When Hg2ICl (I4mm, no. 107) is calculated with r2SCAN+D4, the ΔEf is -0.51 eV/atom. When BaNi2Ge (Pmmn) is calculated with r2SCAN meta-GGA, the rms group velocity of electrons at the Fermi energy is 4.37 10⁵ m/s and the ωp,max/ωp,min is 2.91. When BI3 (P63/m, no. 176) is calculated with r2SCAN+rVV10, the atomic volume is 38.0 Å^3/atom. As measured, BI3 (P63/m) has a volume of 38.96 Å³/atom (diffraction). When TaTiInO6 (Pna21, no. 33) is calculated with evGW0, the calculated E_gap is 5.80 eV. We ran r2SCAN+rVV10 on TaBiSe2 (P-6m2, no. 187) and found that its spectral width of the hyperbolic region is 0.46 eV, its C* (CIE L*C*h) is 13, its lightness in CIE L*a*b* colour space is 65, its CIELAB red–green component is 7, its b* is -10 and its minimum plasma frequency over polarization directions is 1.79 eV. We ran G0W0 from r2SCAN on Sr3As10P4 (P21/c, no. 14) (start: r²SCAN) and found that its minimum direct G0W0 band gap (r2SCAN starting point) is 2.07 eV and its offset of the smallest direct gap above the band gap in G0W0 starting from r2SCAN is 0.03 eV. We ran r2SCAN meta-GGA on Mn2RhPd (Fm-3m) and found that its atomic volume is 14.5 Å^3/atom. We ran r2SCAN+rVV10 on Nb3In2Br9 (C2/m, no. 12) and found that its theoretical density is 5.11 g/cm3, its decomposition energy ΔEd (compound minus competing phases) is 7 meV/atom and its E_coh per atom is 3.77 eV/atom. We ran r2SCAN, Reuss's bound at 300 K on Ho4Ba3O9 (R-3c, no. 167) and found that its bulk modulus in the Reuss approximation at T = 300 K from the r2SCAN meta-GGA is 114.5 GPa. We ran r2SCAN meta-GGA on NaAsF6 (P1, no. 1) and found that its atomic volume is 14.0 Å^3/atom. When ZnCa (Pm-3m, no. 221) is calculated with DFT (PBE), the magnetic moment is 0.00 μB/atom. When AlNa2BS4 (P2/c, no. 13) is calculated with HSE06 hybrid DFT, the calculated E_gap is 3.94 eV.